Calculated properties

Formula	Space group	System	Theory	Remark	Result	expt.
TiMnSb	P4/nmm	-	DFT-LDA	-	volume 16 Å³ per atom	-
Y6Co4NiPd	I4/mmm	-	PET-OMat-S (machine-learned potential)	-	volume 19 Å³ per atom	-
MgSn2S2Se	I4/mmm	-	DFT (PBEsol)	-	volume 23 Å³ per atom	-
BaYAgS2Te	Cmcm	-	r2SCAN meta-GGA	-	electron effective mass 0.82 electron masses	-
kesterite Ag2ZnSnTe4	-	+0.75% biaxial strain parallel to (001)	GW (G0W0 from HSE06)	-	calculated smallest direct gap 0.962 eV	-
CO2	C2	-	r2SCAN meta-GGA	-	static dielectric constant 5	CO2 (Pa-3): static permittivity = 2.12 (polycrystal, 96% dense, time-domain reflectometry)
Rb2HfIBr5	I4mm	-	HSE06 hybrid DFT	-	calculated band gap 3.8 eV	-
GaGe5	P-3m1	-	HSE06 hybrid DFT	-	density of states within about 0.2 eV of the Fermi level 0.428 states/eV per atom	-
Nb2Ru	P-3m1	-	MACE-MPA-0 (machine-learned potential)	-	lowest optical phonon at the zone centre (negative if imaginary) 143.9 cm⁻¹	-
YCo2P2	I4/mmm	-1.6% biaxial strain parallel to (100)	SevenNet-l3i5 (machine-learned potential)	without LO-TO splitting	highest zone-center phonon 395 cm⁻¹	-
Na2TiCrSe4	P2/m	-	r2SCAN+rVV10	-	volume 21 Å³ per atom	-
SrCaBiSbO6	R3	-	r2SCAN meta-GGA	-	static dielectric constant 28	-